Computed values

[GGA-PBEsol] NiRh3Al5O in P-4m2: V/N = 13 Å³ per atom
[HSEsol] ZnBe3Te4 in P-43m: V/N = 23 Å³ per atom
[r²SCAN] Ta3SnC2S2 in R-3m: V/N = 16 Å³ per atom
[r²SCAN] As2PaY in No. 194: V/N = 24 Å³ per atom
[HSE06] Au15Cu2In2Nb in No. 12: V/N = 17 Å³ per atom
[r²SCAN] Co5Ni2Pt5 in No. 123: V/N = 13 Å³ per atom
[r2SCAN+rVV10] LiCl in F-43m: V/N = 20 Å³ per atom [observed: LiCl (Fm-3m): volume = 17.00 Å³/atom (diffraction)]
[r²SCAN] Fe2ITh2 in No. 194: V/N = 26 Å³ per atom
[r2SCANh] bismuth(III) oxide in No. 18: V/N = 18 Å³ per atom [observed: Bi2O3 (P-421c): volume = 16.91 Å³/atom (diffraction)]
[r²SCAN] BIr3La in No. 160: V/N = 16 Å³ per atom
[r²SCAN] WRe in Amm2: V/N = 15 Å³ per atom
[r2SCANh] Ga2Ge2O7 in P21/c: V/N = 12 Å³ per atom